Relaxed structures from a DFT study of interstitial N in LaAlO3 (R-3c)

They can include metastable forms and reference structures, such as a clean host or a free molecule. Learned potentials proposed many of the starting structures, and made any amorphous part.

A periodic cell (Al16La16NO48, charge +2, atomic moments summing to 0.8 μB), relaxed in r2SCAN with forces of up to 0.15 eV/Å left:
81
Lattice="-5.3688 3.0997 8.7405 -5.3688 -3.0997 -8.7405 0 -6.1993 8.7405" pbc="T T T"
La -5.437 -3.097 -5.454
O -5.304 -4.584 -3.364
O -4.141 -2.093 -3.281
O -6.818 -2.357 -3.18
Al -5.377 -3.082 -2.184
O -3.95 -3.831 -1.156
O -6.624 -4.032 -1.095
La -8.032 -1.575 -1.096
La -5.428 -6.223 -1.047
O -5.463 -1.614 -0.988
La -2.727 -1.537 -1.043
Al -8.046 -4.655 0.001
Al -10.73 -0.01 0
O -5.318 -7.686 1.006
O -7.996 -3.057 0.981
O -2.581 -3.055 1.012
O -4.095 -5.276 1.088
La -5.366 -3.132 1.091
O -4.025 -0.815 1.094
O -1.378 -0.658 1.084
O -6.781 -5.448 1.169
O -9.435 -0.769 1.247
O -6.777 -0.622 1.159
Al -8.02 -1.658 2.14
Al -5.364 -6.187 2.184
Al -2.618 -1.575 2.158
O -3.964 -6.937 3.144
O -6.625 -2.376 3.147
La -5.076 0.007 3.111
O -3.927 -2.426 3.247
O -1.237 -2.318 3.181
O -6.63 -7.091 3.292
La -8.027 -4.674 3.261
La -2.68 -4.586 3.254
O -9.278 -2.449 3.306
O -2.656 -0.061 3.338
O -5.402 -4.704 3.36
O -8.06 0.043 3.528
Al -8.04 -7.74 4.384
Al -2.817 -7.494 4.362
Al -5.367 -3.075 4.365
N -7.048 -0.246 4.386
O -8.014 -6.16 5.396
O -2.584 -6.095 5.404
O -5.211 -1.536 5.439
O -6.931 0.702 5.375
O -4.15 0.9 5.438
La -5.419 -6.138 5.473
O -4.09 -3.908 5.519
O -6.785 -3.795 5.485
O -1.412 -3.722 5.461
La -2.674 -1.573 5.48
O -9.494 -3.938 5.569
La -8.223 -1.835 5.677
Al -2.684 -4.638 6.55
Al -8.061 -4.722 6.588
Al -5.284 -0.08 6.593
O -3.969 -5.554 7.625
O -6.652 -5.418 7.598
O -1.267 -5.389 7.579
La -5.335 -3.115 7.645
O -6.64 -0.925 7.602
O -3.92 -0.742 7.6
O -9.317 -5.61 7.661
O -8.138 -3.186 7.742
O -2.744 -3.158 7.727
O -5.491 1.471 7.66
Al -5.376 -6.201 8.725
Al -8.041 -1.545 8.76
La -8.038 -4.623 9.799
O -5.288 -4.614 9.764
La -2.642 -4.622 9.803
O -4.09 -2.201 9.836
La -5.351 -0.026 9.828
O -6.77 -2.35 9.894
Al -5.369 -3.103 10.928
O -3.936 -3.877 11.931
O -6.664 -3.991 12.025
O -5.405 -1.607 12.096
Al -5.377 -0.008 13.096
La -5.34 -3.067 14.196
